rhombohedral scandium bismuth iron oxide (ScBi2FeO6) [R3] | hybrid DFT (HSE06) (remark: not the ground state) | computed band gap: 3.33 eV
hexagonal trisodium antimonide [P63/mmc] | revPBE | computed band gap: 0.59 eV; vs experiment: band gap = 1.1 eV (hexagonal, n-type photocathode)
YB12 [Fm-3m], (001) surface, 3.7 Å film | DFT (LDA) | computed band gap: 0.00 eV; vs experiment: bulk YB12 (Fm-3m): band gap = 0 eV (a metal, no gap)
trigonal Ag-Co-Ni-Al compound AgCoNiAl3 (11-20) surface [P3m1], 6.3 Å slab | DFT (PBE) | computed band gap: 0.00 eV
magnesium selenide (MgSe), thin film exposing the (11-20) face, roughly 8 angstroms thick | PW91 | computed band gap: 2.87 eV
Hf3SeS5, sheet | hybrid DFT (HSE06) | computed band gap: 1.83 eV
trigonal SrMg2CO (11-20) surface [P3m1], 5.6 Å slab | DFT (PBEsol) | computed band gap: 0.00 eV
ZrSn2Se6 [C2/m], sheet, 1 layer | DFT (LDA) | computed band gap: 0.15 eV
rhombohedral WSSe [R3m] | PBE0@PBE | computed band gap: 1.89 eV; vs experiment: WSSe (R3m): optical gap = 1.84 eV (film, 1 layer, photoluminescence band centre)
chalcopyrite AgGaSe2 [I-42d] | revTPSS | computed band gap: 0.49 eV; vs experiment: band gap = 1.8 eV (chalcopyrite, 298 K)
Pb4SeS3 [Pm-3m] | B3PW91 | computed band gap: 1.32 eV
tetragonal ordered SrHf0.5Zr0.5O3 [I4/m] | mBJ | computed band gap: 5.07 eV
trigonal ordered InSe0.5S0.5 [P3m1] | TPSS | computed band gap: 0.64 eV
Ba2SrCaNb4O12 [I4/mmm] | DFT (PBEsol) | computed band gap: 0.00 eV
trigonal ordered Cd0.5Hg0.5Se (11-20) surface [P3m1], 4.3 Å slab | DFT (PBEsol) | computed band gap: 1.76 eV
tetragonal potassium indium telluride (KInTe2) [I4/mcm] | HSE06@PBE | computed band gap: 1.68 eV